UAgSmO5 (#14) / DFT (r2SCAN) (remark: 4f levels left out) / calculated least direct gap 1.74 eV
SbBSeS3 (P-1) / r²SCAN+rVV10 / calculated least direct gap 1.25 eV
VOF (P1) / hybrid DFT (HSE06) / calculated least direct gap 2.39 eV / density 4.41 g/cm³ / energy above competing phases 56 meV/atom; vs observed: VOF (rutile, P42/mnm): density = 4.41 g/cm³ (X-ray density, X-ray cell)
CuScS2 (P3m1) / hybrid DFT (HSE06) / calculated least direct gap 2.76 eV / density 3.89 g/cm³ / energy above competing phases -27 meV/atom; vs observed: smallest direct gap = 2.3 eV (optical absorption)
Nb2RuO6 (#60) / r²SCAN+U / calculated least direct gap 1.10 eV
Ti2LiNaH2F12 (#15) / hybrid DFT (HSE06) / calculated least direct gap 6.87 eV
IrI2Br2 (P-1) / r²SCAN+rVV10 / calculated least direct gap 0.84 eV
Ru2MgSe5 (#31) / r²SCAN+rVV10 / calculated least direct gap 0.79 eV